DFT results

KCePo$_{2}$ [R-3m] by HSE06 hybrid DFT => calculated E$_{g}$^dir 2.10 eV
Ga$_{3}$AlN$_{4}$ [P-43m] by GW (G₀W₀@r2SCAN) => calculated E$_{g}$^dir 4.02 eV, QP weight at the VBM 0.79, quasiparticle residue at the bottom of the conduction band 0.82, calculated band gap including spin-orbit coupling 4.01 eV, calculated min. direct gap (incl. SOC) 4.01 eV; vs observed: Al0.25Ga0.75N (alloy): optical gap = 4.2 eV (film, nanostructure, 10 K, approximate absorption edge, waveguide layer in GaN quantum dot heterostructure, photoluminescence excitation); Ga3AlN4 (alloy, P63mc): band gap = 3.95 eV (film, 106 nm, 300 K, spectroscopic ellipsometry)
AcFe2Cl8 [P-1] by HSE06 hybrid DFT => calculated E$_{g}$^dir 2.25 eV, calculated band gap including spin-orbit coupling 1.44 eV
WMoSe$_{4}$ [P-6m2] by HSE06 hybrid DFT => calculated E$_{g}$^dir 1.64 eV, calculated band gap including spin-orbit coupling 1.29 eV, calculated min. direct gap (incl. SOC) 1.30 eV; vs observed: Mo0.5W0.5Se2 (monolayer, P63/mmc): optical gap = 1.63 eV (monolayer, 12 K, photoluminescence); WMoSe4 (alloy, P63/mmc): smallest direct gap = 1.6 eV (80 K, reflectance)